As measured, Ba2 Bi1 In1 Se5 (Cmc21) has a band gap of 1.4 eV. Ba2 Bi1 In1 Se5 (#36) (geometry: r2SCAN-rVV10) was studied in CAM-B3LYP, where its calculated E$_{g}$ equals 4.2 eV.
Ba3 Cl1 O10 P3 (#29) was studied in r2SCANh, where its calculated E$_{g}$ equals 6.9 eV.
As measured, CdSc2S4 (Fd-3m) has an optical gap of 2.3 eV (spinel, optical absorption). Within CAM-B3LYP, CdSc2S4 (Fd-3m) (on the r2SCAN structure) is found to have a calculated E$_{g}$ of 4.7 eV.
Cs1 O8 Te3 Y1 (#148) (at the r2SCAN geometry) was studied in QSGW, where its calculated E$_{g}$ equals 6.4 eV.
In experiments on CaSiN2 (Pbca), the optical gap is 4.16 eV (orthorhombic, powder, diffuse reflection spectrum). orthorhombic calcium silicon nitride (at the r2SCAN geometry) was studied in DD-RSH-CAM, where its calculated E$_{g}$ equals 5.5 eV.
As measured, Cl1 O3 Pb1 V1 (Pnma) has a band gap of 2.25 eV (powder, diffuse reflectance). Within PBE+U, Cl1 O3 Pb1 V1 (#62) is found to have a calculated E$_{g}$ of 2.5 eV.
Experimentally, Nb3Se5Cl7 (P21/m) has a band gap of 1.49 eV (monoclinic, 300 K). Nb3Se5Cl7 (P21/m) (on the r2SCAN+rVV10 structure) was studied in HSE06 (remark: it relaxed far from the starting structure), where its calculated E$_{g}$ equals 2.0 eV.
Experimentally, TmTe (Fm-3m) has a band gap of 0.3 eV (rocksalt). rock-salt thulium monotelluride (#225) (4f electrons not frozen in the core, structure relaxed with r2SCAN+U) was studied in r2SCAN0, where its calculated E$_{g}$ equals 1.2 eV.